First-principles data

rhombohedral HfTi2TaC3N (R3m), (01-18)-oriented surface | r2SCAN meta-GGA (remark: on the second side of (01−18), N next to Hf, H to C and Hf) | barrier to splitting adsorbed NH3 in r2SCAN: 0.80 eV | transition-state energy for splitting NH3 in r2SCAN: -0.2 eV
monoclinic Ba4As2Te (Cc) | r2SCAN+rVV10 | energy of formation: -1.61 eV/atom
orthorhombic CuSbSe (Pmn2_1) | r2SCAN meta-GGA | volume: 21.4 Å³/atom
monoclinic GaVO4 (C2/m) | r2SCAN meta-GGA | theoretical band gap: 2.34 eV
trigonal TiSeS (P-3m1) | r2SCAN+D4 | density: 4.19 g/cm³ | states at Fermi level: 0.11 per eV per atom
hexagonal Na3Li3BeS4 (P6_3mc) | HSEsol | energy of formation: -1.29 eV/atom
Lu3Cu3Sb4 (I-43d) | r2SCAN meta-GGA | energy of formation: -0.71 eV/atom
monoclinic Pb7Al16CrSe16S16 (P2) | HSEsol (remark: the magnetic order is undecided) | largest atomic moment: 3.54 μB | magnetisation: 0.03 T
monoclinic Cs2SnSe2S (C2/m) | r2SCAN+rVV10 | bulk modulus: 15 GPa
hexagonal Ti3AlB4N2 (P6_3/mmc) | r2SCAN meta-GGA | density: 4.62 g/cm³ | energy above competing phases: 108 meV/atom | cohesive energy: 6.47 eV/atom | states at Fermi level: 0.17 per eV per atom
triclinic Tl2Ti4O9 (P-1) | r2SCAN+rVV10 | volume: 13.7 Å³/atom; vs lab value: Tl2Ti4O9 (C2/m): volume 13.78 Å³/atom (diffraction)
monoclinic Zn3AsTe2 (Cc) | r2SCAN meta-GGA | volume: 26.1 Å³/atom